C6H9N3Se2 in P21 was studied in HSE06+D3(BJ), where its calculated E_g equals 1.85 eV.
BaSr2MgAs2O in No. 107 (cell parameters taken from BaSr2MgSb2O) was studied in HSE06, where its calculated E_g equals 0.82 eV.
ordered Cs0.5Rb0.5HCl2 in No. 97 was studied in PBEsol, where its calculated E_g equals 5.42 eV.
LiCaCl3 in No. 36 was studied in HSE06+D3, where its calculated E_g equals 6.84 eV.
Within LDA, ScAl3S4F4 in No. 156 (cell parameters taken from Al3GaS4F4) is found to have a calculated E_g of 3.22 eV.
Experiment gives Ga2AlN3 (alloy, P63mc) a band gap of 4.09 eV (film, photoluminescence peak). Ga2AlN3 in C222 was studied in DD-PBE0, where its calculated E_g equals 3.98 eV.
Within HISS, Fe4CoNi15 in No. 123 (-3% [110] uniaxial strain, lateral dimensions fixed) is found to have a calculated E_g of 0.00 eV.
Within r2SCAN+SOC, ZrAu4 in No. 87 ((001) in-plane biaxial strain of -1%) is found to have a calculated E_g of 0.00 eV.
La2HfRh4Pb3 in P-4m2 was studied in BEEF-vdW, where its calculated E_g equals 0.00 eV.
La4In3 in No. 148 was studied in HISS, where its calculated E_g equals 0.00 eV.
C16H12N8Se2 in P-1 was studied in HSE06+D3(BJ) (remark: doubtful: the cell isn't fully relaxed), where its calculated E_g equals 2.82 eV.
LaTiNi in No. 62 was studied in HSE12s, where its calculated E_g equals 0.00 eV.
Hf2Ti2In in No. 47 ((001) in-plane biaxial strain of +2%) was studied in r²SCAN, where its calculated E_g equals 0.00 eV.
Ru2PtAl3 in No. 123 (P = 5 GPa) was studied in HSE06, where its calculated E_g equals 0.00 eV.
Measurements on Bi2Se3 (phase not stated) at ambient pressure find a band gap of 0.3 eV (bulk, approximate). Within HSE06+D3, Bi2Se3 (bismuth selenide) in No. 12 (P = 2 GPa) is found to have a calculated E_g of 0.71 eV.
TiAlRu in No. 51 was studied in SCAN+rVV10, where its calculated E_g equals 0.00 eV.
Sr2OsBiO6 in No. 148 (cell parameters taken from Ba2OsBiO6) was studied in LDA, where its calculated E_g equals 0.00 eV.
In3Al2P3Sb2 in Imm2 (+1% uniaxial strain along [100], other dimensions held) was studied in GW (G0W0@HSE06), where its calculated E_g equals 1.25 eV.
Within RS-DDH, KVCl6 in F-43m (+2% uniaxial strain along [111]) is found to have a calculated E_g of 2.79 eV.
Within r2SCAN+rVV10+SOC, C7H3F2Bi in No. 11 (remark: doubtful: the gap is so narrow that the bands may be crossed or inverted) is found to have a calculated E_g of 0.13 eV.
Within HSE06, Ag2ZnGeS2Se2 in No. 42 is found to have a calculated E_g of 1.07 eV.
Li2Ti3VO8 in No. 212 was studied in HSE06 (remark: not the ground state), where its calculated E_g equals 1.02 eV.
Mg3YLu2Rh2Au in No. 38 was studied in LDA, where its calculated E_g equals 0.00 eV.
Within rMS-RPBEl, ordered RePtSe2.5Te1.5 in No. 156 is found to have a calculated E_g of 0.00 eV.